r2SCAN+D3(BJ) run on ZnN₂O₆ [#205] finished: electron effective mass = 8.07 m_e
r2SCAN run on Fe₅BGe₂ [#140], (100)-plane biaxial strain: +3% finished: volume = 11.8 Å³/atom
PBEsol+DMFT run on Ag₂Mn [#62] finished: theoretical band gap = 0.00 eV
PBEsol run on ZnCa₃O [#221], (110)-plane biaxial strain: +1% finished: volume = 21.9 Å³/atom
GW (G₀W₀@r2SCAN) run on SbSe₂ [#12], (001)-plane biaxial strain: +2% finished: theoretical smallest direct gap = 1.305 eV
r2SCAN run on Nb₂SrO₆ [#162], (0001)-plane biaxial strain: -2.4% finished: volume = 14.1 Å³/atom [expt.: unstrained Nb2SrO6 (P21/c): volume = 13.18 Å³/atom (diffraction)]
evGW0@r2SCAN run on C₅H₄Br₂OS₂ [#15], under 4 GPa pressure finished: theoretical smallest direct gap = 3.955 eV
r2SCAN run on AuNi₃S [#221] finished: theoretical band gap = 0.00 eV
BEEF-vdW run on BiInHg₂Sr [#12], ε_biax = +2% in the (010) plane, all other strains zero (remark: doubtful) finished: density of states within about 0.2 eV of the Fermi level = 0.273 states/eV per atom
PET-OMat-S (machine-learned potential) run on Hg₄PbS₅ [#119] finished: volume = 28.7 Å³/atom
r2SCAN run on Li₃RbS₂ [#12], (100)-plane biaxial strain: +0.75% finished: energy relative to the unstrained cell = 0.019 meV/atom, mean in-plane stress, positive in tension = 0.430 GPa
r2SCAN run on HgBe₃Te₄ [#215] finished: bulk modulus = 54 GPa
r2SCAN run on LiC₁₂, two-dimensional crystal finished: formation energy = -0.12 eV/atom
r2SCAN run on TlHf₂C MAX phase, +1.5% strain applied along the [0001] axis finished: mean transverse strain = -0.238 %
rVV10 run on Sn₃VS₄Te₄ [#156] finished: density of states within about 0.4 eV of the Fermi level = 0.540 states/eV per atom, spin polarisation near the Fermi level = 28.52 %, largest spin moment on one atom = 1.400 μB
PBEsol run on Cu₄Ni [#84] finished: density of states within about 0.4 eV of the Fermi level = 0.501 states/eV per atom
HISS run on GaCo₉Sc₂ [#123] finished: magnetic moment = 1.17 μB/atom
r2SCAN run on 2H-GaAs, (11-20)-plane biaxial strain: -1.5% finished: hole mass (harmonic mean over directions) = 0.158 m_e, energy relative to the unstrained cell = 5.464 meV/atom, mean in-plane stress, positive in tension = -2.499 GPa [expt.: unstrained GaAs (F-43m): hole mass = 0.5 m_e (averaged)]
DD-RSH-CAM run on C52H32N6 [P-1] finished: theoretical band gap = 3.58 eV
SG4 run on Ba₃SiO [#74] finished: lowest optical phonon at the zone centre (negative if imaginary) = 11.44 cm⁻¹
LAK run on PbSrO₃ [#74] finished: theoretical smallest direct gap = 0.770 eV [expt.: PbSrO3 (Pnma): band gap = 1.76 eV (optical)]
HSE06 run on CaCd₃O₄ [#65], constrained to the Sr₃CaO₄ lattice finished: theoretical smallest direct gap = 0.912 eV
LDA run on CN [#58] finished: volume = 6.1 Å³/atom
r2SCAN run on PbGe₃Si₁₄C₂ [#6], (100)-plane biaxial strain: +2% finished: energy relative to the unstrained cell = 10.02 meV/atom, mean in-plane stress, positive in tension = 4.063 GPa
r2SCAN run on NaCsBr₂ [#129], (001)-plane biaxial strain: -1.5% finished: hole mass (harmonic mean over directions) = 1.252 m_e, energy relative to the unstrained cell = 2.443 meV/atom, mean in-plane stress, positive in tension = -0.535 GPa
r2SCAN+D3(BJ) run on NbTaO₄ [#160] finished: formation energy = -2.45 eV/atom
PBEsol run on CoFe₃Si₄ [#146], (0001)-plane biaxial strain: +3.6% finished: density of states within about 0.2 eV of the Fermi level = 0.707 states/eV per atom, spin polarisation near the Fermi level = -30.06 %, largest spin moment on one atom = 0.928 μB, energy relative to the unstrained cell = 34.72 meV/atom, mean in-plane stress, positive in tension = 13.76 GPa
MS-PBEl run on GaAuBa [#62] (remark: doubtful: it includes the strain energy of another functional's geometry) finished: formation energy = -0.62 eV/atom
vdW-DF2 run on AgLa₃O₆ [#10] (remark: doubtful) finished: electron effective mass = 1.81 m_e
r2SCAN run on Zr6PdSe2 [P-62m] finished: bulk modulus = 126 GPa
PBEsol run on AuIr₃Y₄ [#123] finished: theoretical band gap = 0.00 eV
rVV10 run on C₉H₉NO₂ [#2] finished: electron effective mass = 1.43 m_e